crystal; space group; case; functional; remark; result; lab value
Mg₃HgSe₃Te; P3m1; biaxial ε_∥ = -2.4%, (112̄0) plane; DFT-PBEsol; -; volume per atom 27.7 Å^3/atom; -
NiAs-type MgS; -; -; r2SCAN+D4; -; volume per atom 17.5 Å^3/atom; MgS (Fm-3m): volume 17.61 Å³/atom (diffraction)
Zn₂LaBaSi₂; P3̄m1; (0001) biaxial strain, ε_∥ = +2%, ε_⊥ = 0; DFT-PBEsol; without LO-TO splitting; highest-frequency Γ mode without LO–TO splitting 281 cm^-1; -
PtRhRuV; Pmmm; -; r2SCAN-L; -; E_form -0.35 eV per atom; -
PdLi₂H₄; I4/mmm; -; DFT-PBEsol; -; E_form -0.35 eV per atom; -
Pd₅MnP; P4/mmm; in the unit cell of MnNi₅P; DFT-PBEsol; -; "average nearest-neighbour interatomic distance 2.290 Å; average Pd-site bond length (first coordination sphere) 2.390 Å"; -
MgCaSeS; Amm2; uniaxially strained by -1.2% along [010]; DFT (r2SCAN); -; "energy relative to the unstrained structure 0.727 meV per atom; axial stress under uniaxial loading (tensile positive) -0.822 GPa"; -
RhO2; R-3m; -; PBEsol+DMFT; -; "largest long-lived d-shell local moment in the paramagnetic state 0.244 μ_B; maximum instantaneous local moment of a d shell 1.363 μ_B; quasiparticle mass renormalisation 1.240"; -
GaNiO₃; P6₃/mmc; biaxial ε_∥ = -0.5%, (112̄0) plane; DFT-PBEsol; -; "density of states within about 0.2 eV of the Fermi energy 0.253 states/eV per atom; spin polarization near the Fermi level 98.93 %; maximum local spin moment 0.765 μ_B; energy relative to the unstrained structure 0.338 meV per atom; mean in-plane normal stress in the tension-positive convention -1.128 GPa"; -
LiNbPtCd; F-43m; -; DFT-PBEsol; doubtful; low-frequency dielectric constant 38.3; -
Al₂IrRhBa; I4̄m2; -; PET-OMat-S (machine-learned potential); -; E_form -0.62 eV per atom; -
ZnCdMnO₃; P3̄m1; -; DFT-PBEsol; not the ground state; "density of states within about 0.4 eV of the Fermi energy 0.258 states/eV per atom; spin polarization near the Fermi level 89.89 %; maximum local spin moment 4.229 μ_B"; -
Pt₃SnGe₂; P6/mmm; -; r2SCAN+rVV10; -; E_form -0.20 eV per atom; -
CaYIr2; P4/mmm; -; DFT (LDA); -; density of states within about 0.2 eV of the Fermi energy 0.508 states/eV per atom; -
ScRbC₂S₂O₄; P1̄; -; mBEEF; doubtful: it includes the strain energy of another functional's geometry; E_form -1.75 eV per atom; -
CuCaAs; P4/nmm; -; hybrid DFT (HSE06); -; theoretical energy band gap 0.42 eV; -
Sn₂TeS₆; P3̄1m; -; r2SCAN+D3(BJ); -; volume per atom 23.7 Å^3/atom; -
W₃ZrSe₇Te; P3m1; -; r2SCAN+D3(BJ); -; lowest optical phonon frequency at Γ (imaginary shown as negative) 13.74 cm^-1; -
AgCa₂Sr; P4mm; -; hybrid DFT (HSE06); doubtful: it includes the strain energy of another functional's geometry; E_form -0.10 eV per atom; -
CaAl2Sb2; R-3m; -; DFT (r2SCAN); -; E_form -0.53 eV per atom; -
B₂Al₂NP₃; C2; -; hybrid DFT (HSE06); -; average B-site bond length (first coordination sphere) 1.594 Å; -
SnIr₂Sc₃; P4/mmm; -; SevenNet-0 (machine-learned potential); -; volume per atom 19.0 Å^3/atom; -
ordered Ge₀.₃Si₀.₇; Imm2; uniaxially strained by +0.5% along [010]; DFT (r2SCAN); -; volume per atom 20.9 Å^3/atom; -
SrEuCu2As2; P-3m1; -; PBEsol+SOC; -; "density of states within about 0.2 eV of the Fermi energy 0.947 states/eV per atom; maximum local spin moment 6.490 μ_B; largest absolute orbital contribution to an atom's magnetic moment 0.432 μ_B"; -